First-principles data

r2SCAN gives ordered Sn0.5Si2.5C (No. 8) a shortest distance from Si to its first shell of neighbours of 1.899 Å and a longest distance from Si to its first shell of neighbours of 2.361 Å. r2SCAN predicts that Cu2ScAlO4 (No. 12) has a mean distance from the Sc site to its 6 nearest neighbours of 2.097 Å. PET-MAD-S 1.6 (machine-learned potential) predicts that Y3NbO7 (No. 65) has a volume of 13 Å³ per atom. PBEsol predicts that an ultrathin sheet of PdSeO3 (palladium selenite) has a lattice constant a of 3.906 Å, a lattice constant b of 6.448 Å, a mean distance to the nearest neighbour of 1.788 Å, a height between the outermost atoms of 3.952 Å, a shortest distance from Pd to its first shell of neighbours of 2.008 Å and a longest distance from Pd to its first shell of neighbours of 2.015 Å. GW (G₀W₀@PBEsol) gives GeHfO4 (No. 65) a calculated band gap of 3.2 eV. rigid-ion Morse (force field) predicts that ordered Ge0.25Si0.75O2 (No. 71) (+3% biaxial strain in the (010) plane) has a lowest optical phonon at the zone centre (negative if imaginary) of -154.1 cm⁻¹. PBE+D3(BJ) predicts that 3R-WS2 (R3m) (-1% biaxial strain in the (10-10) plane) has an energy relative to the unstrained cell of 1.807 meV/atom and a mean in-plane stress, positive in tension of -1.708 GPa. PBE+D3(BJ) gives ReSSe (No. 164) a formation energy of -0.3 eV per atom. In the lab, unstrained Sb (R-3m) shows a volume of 30.14 Å³/atom (diffraction). PBE predicts that A7 antimony (+2% biaxial strain in the (0001) plane) has a volume of 33 Å³ per atom. PBEsol predicts that MgLaLuO4 (No. 107) has an electron effective mass of 0.54 electron masses. r2SCAN gives rock-salt ScSb (Fm-3m) a density of states within about 0.2 eV of the Fermi level of 0.144 states/eV per atom. MS2 gives a sheet of TiSe2 an ionization energy of 6.3 eV.